Computed values

| Crystal | Space group | System | Functional | Remark | Largest on-site spin moment [μ_B] | experiment |
|---|---|---|---|---|---|---|
| Li2FeTe2 | #115 | - | revPBE | not the ground state | 3.297 | - |
| Cu3Sn4O12 | Im-3 | - | HSE06 hybrid DFT | - | 0.351 | - |
| huntite-type YFe3B4O12 | R32 | - | GGA-PBE | not the ground state | 4.076 | - |
| Zn3SiGe2N6 | C2/m | neutral Zn vacancy (site 2 of 2), 36-atom cell | GGA-PBEsol | - | 0.001 | - |
| CuCrS2 | #160 | - | r2SCAN meta-GGA | - | 2.778 | ordered moment = 2.37 μB (for Cr, by neutron diffraction) |
| CrBr3 | - | freestanding sheet | HSEsol | - | 3.031 | - |
| rhombohedral BiFeO3 | - | - | r2SCAN meta-GGA | not the ground state | 4.129 | ordered moment = 3.7 μB (perovskite, for Fe, neutron diffraction) |
| BaEuO2 | #123 | - | HSE06 hybrid DFT | - | 6.831 | - |
| LiVF3 | #161 | - | r2SCAN meta-GGA | - | 2.266 | - |
| GaAl2N3 | #8 | neutral aluminum vacancy (V_{Al}) (site 4 of 4), 36-atom supercell | r2SCAN meta-GGA | - | 0.517 | - |
| FeOCl | Pmmn | sheet, 1 layer | LDA+U | - | 4.088 | - |
| Na2MnCl4 | #55 | - | GGA-PBEsol | - | 4.325 | - |
| libethenite HCu2PO5 | - | - | DFT-LDA | - | 0.000 | - |
| ramsdellite MnO2 | - | - | GGA-PBE | not the ground state | 2.744 | MnO2 (P42/mnm): ordered moment = 2.34 μB (for Mn) |
| rhombohedral CrCl3 | #148 | - | DFT-LDA | - | 2.634 | ordered moment = 2.86 μB (single crystal, for Cr, 5.5 K, single-crystal neutron diffraction) |
| (0001)-oriented ilmenite NiTiO3 surface | - | d_slab = 4.5 Å | GGA-PBEsol | doubtful | 1.469 | - |
| BaSrLaRuO6 | #146 | - | r2SCAN meta-GGA | - | 1.656 | - |
| VOCl | - | sheet | HSE06 hybrid DFT | - | 1.865 | - |
| (1 1 0)-oriented VNiSi surface | #216 | d_slab = 5.8 Å | GGA-PBE | - | 0.594 | - |
| NaCoOTe | R3m | (11-20) surface, 4.9 Å film | r2SCAN meta-GGA | doubtful: the cells may differ in a second way, such as a distortion that only some of them made, so their differences needn't come from the stated change | 2.476 | - |
| Ba2CoO4 | Pnma | - | LDA+U | not the ground state | 3.051 | Ba2CoO4 (monoclinic, P21/c): ordered moment = 2.69 μB (single crystal, for Co, 5 K, single-crystal neutron diffraction) |
| Na2MgMn3O8 | #166 | - | r2SCAN meta-GGA | - | 2.605 | - |
| Ni2Ag3 | - | slab cut parallel to the (100) plane, thickness ≈ 8 Å, Au substituted for the outermost Ag | GGA-PBEsol | - | 0.405 | - |
| (0 1 0)-oriented HfVO4 surface | #65 | d_slab = 6.7 Å | GGA-PBE | - | 1.074 | - |
| Sc2InAlO6 | R3 | W substituting for In, 1 in 4 | GGA-PBE | doubtful | 1.935 | - |
| CoCrS2Br2 | #25 | freestanding sheet, layer count 2 | rVV10 | - | 2.575 | - |
| wurtzite AlSb | - | germanium at the aluminum position (Ge_{Al}), Ge doping level: 5.56% | HSEsol | - | 0.115 | - |
| BaSrTi2O6 | #99 | nitrogen at the oxygen position (N_{O}) (site 2 of 4), site fraction 1/24 | GGA-PBE | doubtful | 0.406 | - |
| CsLiMoO4 | #216 | magnesium at the lithium position (Mg_{Li}), site fraction 1/4 | revPBE | - | 0.168 | - |
| Sr2NiTeO6 | #87 | - | r2SCAN meta-GGA | - | 1.691 | - |
| Li3Co2VO6 | #12 | - | GGA-PBEsol | - | 1.499 | - |
| H4NiPdS2O10 | #2 | - | HSE06 hybrid DFT | - | 1.780 | - |